* Al2Co3 (R-3m): BLYP density of states N(E) averaged over approximately EF ± 0.2 eV 1.083 states/eV per atom, spin polarization P close to the Fermi level -68.49 %, largest on-site spin moment 0.854 μ_B
* AgLaPbSe3 (P21/m): vdW-DF2 lowest photon energy hν with α ≥ 10 μm⁻¹ 2.084 eV, reflectance at 589 nm 40.08 %, refractive index at a wavelength of 589 nm 4.388, Im(ñ) at 589 nm 0.510, refractive index at a wavelength of 193 nm 1.358, Im(ñ) at 193 nm 1.747
* CuGe (P213): HSE06 calculated band gap 0.00 eV
* InZr3N2 (P63/mmc), external pressure of 8 GPa: r2SCAN relative change in volume ΔV/V0 -4.192 %
* Ni3Ba2O5 (Immm), constrained to the Ba2Cu3O5 lattice: r2SCAN mean nearest-neighbour (NN) spacing 2.127 angstrom, first-shell ⟨d⟩ at the Ni site 2.015 angstrom
* NaIF6 (R-3m): HSEsol calculated band gap 4.95 eV
* Pb2CaTe3 (P-3m1): N12-SX calculated band gap 1.66 eV
* AlIn4As5 (Cm), under biaxial strain of +1.5% in the (100) plane: PBEsol E_strain 3.968 meV per atom, average in-plane stress (tensile positive) 1.562 GPa
* SnAuAgO2 (C2/c): LAK conduction-band effective mass 0.46 m_e
* AlRhIrMg (F-43m), under biaxial strain of +3% in the (001) plane: r2SCAN density of states N(E) averaged over approximately EF ± 0.2 eV 0.260 states/eV per atom, average band velocity magnitude at EF 9.448 10⁵ m/s, E_strain 26.73 meV per atom, average in-plane stress (tensile positive) 9.994 GPa
* Y2SeO6 (I-42m): rMS-RPBEl (remark: doubtful) hole effective mass (harmonic mean over directions) 2.294 m_e
* wurtzite InAs (P63mc), +2% uniaxial strain along [0001]: PBEsol E_strain 3.073 meV per atom, applied uniaxial stress (σ > 0 for tension) 1.904 GPa
* delafossite copper(I) aluminate (R-3m), under uniaxial strain of -2% in the [0001] direction: r2SCAN cell volume per atom 9.8 A^3/atom; vs expt.: unstrained CuAlO2 (R-3m): volume = 10.04 Å³/atom (diffraction)
* Cd4S3Se (Pm): Stillinger-Weber (force field) cell volume per atom 25.5 A^3/atom
* MoWVSe6 (P3m1): PBEsol+SOC largest on-site spin moment 0.825 μ_B, largest orbital moment magnitude on any atom 0.006 μ_B
* LiP2VS6 (P2/c): rev-vdW-DF2 (remark: not the ground state) density of states N(E) averaged over approximately EF ± 0.4 eV 0.270 states/eV per atom, spin polarization P close to the Fermi level 35.65 %, largest on-site spin moment 1.610 μ_B
* HfNi2Al5 (I4/mmm), -1.5% biaxial strain in the (001) plane: optB88-vdW density of states N(E) averaged over approximately EF ± 0.2 eV 0.291 states/eV per atom, E_strain 4.415 meV per atom, average in-plane stress (tensile positive) -3.484 GPa
* AlCdAgTe3 (Cm), under biaxial strain of +1.6% in the (001) plane: PBEsol cell volume per atom 31.8 A^3/atom
* Cu4Se3 (I41/amd): r2SCAN (remark: doubtful: the average over energy may be far from the value at the Fermi level itself, and can even change the other way) density of states N(E) averaged over approximately EF ± 0.4 eV 0.389 states/eV per atom
* Hf4C3O (Cmmm): rSCAN (remark: doubtful: it includes the strain energy of another functional's geometry) formation energy per atom -1.65 eV/atom
* Sr3SnTe4 (Pmm2): PBEsol formation energy per atom -1.35 eV/atom
* C6H14P4O4Te2 (P-1), under biaxial strain of -2.4% in the (001) plane: rVV10 conduction-band effective mass 0.81 m_e
* SrCa2Cr3Ni3P6 (F222), at 9 GPa: r2SCAN density of states N(E) averaged over approximately EF ± 0.4 eV 0.526 states/eV per atom
* LaBiIn2O6 (Pmn21), +1% biaxial strain in the (010) plane, other dimensions held: PBEsol mean nearest-neighbour (NN) spacing 2.200 angstrom, d_min(O–first shell) 2.161 angstrom, distance from O to its farthest first-shell neighbor 2.568 angstrom
* V2OH2F2 (C2/c), shear strain of +1.2% between the [010] and [001] directions: r2SCAN (remark: doubtful) conduction-band effective mass 4.51 m_e
* Mg6W (Fm-3m): PBEsol density of states N(E) averaged over approximately EF ± 0.2 eV 1.066 states/eV per atom, modulus of rigidity (Hill average) 26.86 GPa, Young's modulus (Voigt–Reuss–Hill average) 69.47 GPa, c11 77.56 GPa, c12 45.27 GPa, c44 37.77 GPa
* AuYOS (Cmme): evGW0@PBEsol calculated lowest direct bandgap 0.835 eV
* GeSi5 (P2/c), under biaxial strain of +3% in the (001) plane: BEEF-vdW (remark: doubtful: the gap is so narrow that the bands may be inverted) hole effective mass (harmonic mean over directions) 0.185 m_e
* TaWNb2Si4Sb4 (I4mm): PET-OMat-S (machine-learned potential) formation energy per atom -0.26 eV/atom
* Ba2AsBr (R-3m): EV93 conduction-band effective mass 0.53 m_e
* GaIrRuCr (R3m), under uniaxial strain of -1% in the [1-100] direction: PET-OMat-S (machine-learned potential) E_strain 1.351 meV per atom, applied uniaxial stress (σ > 0 for tension) -3.121 GPa
* Pd6MnHf (P4/mmm): PBEsol modulus of rigidity (Hill average) 77.50 GPa, Young's modulus (Voigt–Reuss–Hill average) 204.6 GPa, c11 250.7 GPa, c12 156.6 GPa, c13 160.9 GPa, c33 248.7 GPa